First-principles data

Sc2Rh3Ge5 [Cmc21] by r2SCAN => volume 16.4 Å3/atom
Ag2HgSnSe2S2 [C2] by r2SCAN+rVV10 => volume 25.7 Å3/atom
Nd3AsSe2 [Immm] by r2SCAN+rVV10 => volume 26.6 Å3/atom
CaTaB4 [P6/mmm] by r2SCAN => volume 10.4 Å3/atom
MgPd2Si [Cmcm] by r2SCAN => volume 15.3 Å3/atom
FeCo3Ni3 [R3] by r2SCAN => volume 10.8 Å3/atom
AgRhS2 [R-3m] by r2SCAN+rVV10 => volume 19.1 Å3/atom
Y2HgTe [Cmcm] by r2SCAN => volume 27.9 Å3/atom
Sc5AsTe5 [C2/m] by r2SCAN+rVV10 => volume 26.0 Å3/atom
CuGa3As2Te2 [P-4m2] by r2SCAN => volume 25.0 Å3/atom
Gd2MgPtO6 [P21/c] by r2SCAN => volume 11.8 Å3/atom
Ti3PdC2 [P63/mmc] by r2SCAN => volume 12.2 Å3/atom
Fe5Al2B [I4/mcm] by r2SCAN => volume 11.4 Å3/atom
rhombohedral Bi2Se3 [R-3m] by r2SCAN+rVV10 => volume 29.2 Å3/atom; vs experiment: volume = 28.38 Å³/atom (diffraction)
chalcopyrite BeGeP2 by r2SCAN => volume 17.5 Å3/atom
Y5Hg2Te2 [Cmce] by r2SCAN+rVV10 => volume 27.6 Å3/atom
Hf4PdC3 [R-3m] by r2SCAN+rVV10 => volume 14.0 Å3/atom
ZnSn2 [I4/mcm] by r2SCAN+rVV10 => volume 22.8 Å3/atom
CuCd2GaTe4 [I-4] by HSE06 => volume 31.2 Å3/atom
CsAg(NO3)2 [C2/m] by r2SCANh => volume 15.7 Å3/atom
Y3IrO [Cmcm] by r2SCAN => volume 20.3 Å3/atom
CsAg3Se2 [C2/m] by r2SCAN+rVV10 => volume 25.6 Å3/atom; vs experiment: volume = 26.02 Å³/atom (diffraction)
rock-salt HfN [Fm-3m] by PBEsol => volume 11.4 Å3/atom; vs experiment: volume = 11.53 Å³/atom (diffraction)
CuAlP2Se6 [R3] by vdW-DF-cx => volume 21.8 Å3/atom
CoSn(BO3)2 [R-3] by r2SCAN+U => volume 9.7 Å3/atom
La3B2N3 [P2/m] by r2SCAN => volume 15.8 Å3/atom
Gd2PdP2 [P63/mmc] by r2SCAN => volume 21.1 Å3/atom
Th2Fe17 [R-3m] by r2SCAN => volume 14.1 Å3/atom; vs experiment: volume = 13.95 Å³/atom (diffraction)
In3Te2Se2 [R-3m] by r2SCAN+rVV10 => volume 28.2 Å3/atom
vanadium dioxide(B) by r2SCAN+U => volume 11.4 Å3/atom; vs experiment: volume = 11.42 Å³/atom (diffraction)
LaCF [C2/m] by rev-vdW-DF2 => volume 16.4 Å3/atom
rock-salt scandium arsenide by r2SCAN+rVV10 => volume 20.3 Å3/atom; vs experiment: volume = 20.39 Å³/atom (diffraction)